Simulation summary

We ran rVV10 on GaSbOS2 in P4/nmm and found that its calculated band gap is 0.00 eV.
We ran hybrid DFT (HSE06) on trigonal ordered Mg0.5Zn0.5S0.875Se0.125 in P3m1, No. 156 and found that its calculated band gap is 3.15 eV.
When HfNb2CN2 in Immm is calculated with PBEsol+DMFT, the calculated band gap is 0.00 eV.
When rhombohedral ordered Mg0.4Cd0.4Zn0.2Te in R3m, No. 160 is calculated with DFT (r2SCAN), the calculated band gap is 1.57 eV.
When hexagonal ordered NaSe0.5S0.5 in P63mc, No. 186 is calculated with DFT (LDA), the calculated band gap is 0.65 eV.
We ran hybrid DFT (HSE06) on orthorhombic GaAl2N3 in Imm2, No. 44 and found that its calculated band gap is 4.53 eV. Experimentally, GaAl2N3 (alloy, P63mc) has a band gap of 4.87 eV (film, optical transmittance and reflectance).
When orthorhombic ordered Sr0.5Ca0.5Mg2GaSn in Amm2, No. 38 is calculated with DFT (r2SCAN), the calculated band gap is 0.00 eV.
When AgCuIn2Te4 in I-42m (-2% biaxial strain in the (001) plane) is calculated with B3LYP, the calculated band gap is 0.98 eV.
We ran PBEsol+DMFT on rhombohedral Sc2Mn3Fe in R-3m, No. 166 and found that its calculated band gap is 0.00 eV.
We ran optB86b-vdW on tetragonal YAgAu2 in P4/mmm, No. 123 and found that its calculated band gap is 0.00 eV.
When rhombohedral BN (at 1.5 GPa) is calculated with DD-r2SCANH, the calculated band gap is 6.23 eV. As measured, BN (3-layer polytype, R3m) at ambient pressure has an optical gap of 5.95 eV (8 K, micro-photoluminescence).
We ran hybrid DFT (HSE06) on orthorhombic IrPdO4 in Cmmm, No. 65 (+2.25% biaxial strain in the (001) plane) and found that its calculated band gap is 0.00 eV.
We ran hybrid DFT (HSE06) on rhombohedral PbSc2RuO6 in R3, No. 146 (+1% biaxial strain in the (0001) plane) and found that its calculated band gap is 1.38 eV.
We ran hybrid DFT (HSE06) on hexagonal Na3Ca3P2Sb in P-62m, No. 189 and found that its calculated band gap is 1.32 eV.
We ran HISS+SOC on orthorhombic BaCa4Bi2O2 in Pmm2, No. 25 and found that its calculated band gap is 0.62 eV.
We ran hybrid DFT (HSE06) on tetragonal K2LiNbO4 in I-4, No. 82 and found that its calculated band gap is 6.13 eV.